Computed values

Task: estimate the DFT (PBEsol) result for hexagonal CaZn$_{5}$ in P6/mmm.
Answer: volume per atom 16.8 A^3/atom

Task: estimate the DFT (PBEsol) result for Mg2BiTaN4 in I-4m2.
Answer: volume per atom 12.0 A^3/atom

Task: estimate the rSCAN result for a sheet of NbS2I2.
Answer: electron affinity (EA) 4.10 eV

Task: estimate the GW (G₀W₀@PBEsol) result for SnGeSeTe in Pm.
Answer: theoretical electronic band gap 0.71 eV

Q: What does DFT (PBEsol) give for FeB-type MnB in Pnma?
A: The volume per atom is 8.1 A^3/atom.
When it is measured, the volume is 8.59 Å³/atom (300 K, diffraction).

Task: estimate the PET-MAD-S 1.6 (machine-learned potential) result for rhombohedral ordered Hf$_{0.4}$Zr$_{0.6}$O$_{2}$ in R$\bar{3}$m.
Answer: volume per atom 10.9 A^3/atom

Q: What does HSE06@PBE give for zinc-blende ZnS (ε$_{biax}$ = +1% in the (001) plane, all other strains zero)?
A: The theoretical minimum direct energy gap is 3.284 eV.
Experiment gives unstrained ZnS (sphalerite, F-43m) a band gap of 3.7 eV (0 K).

Task: estimate the HSE06@PBE result for rhombohedral Mg$_{2}$AsI in R3m (+3% [11$\bar{2}$0] uniaxial strain, lateral dimensions fixed).
Answer: theoretical electronic band gap 1.38 eV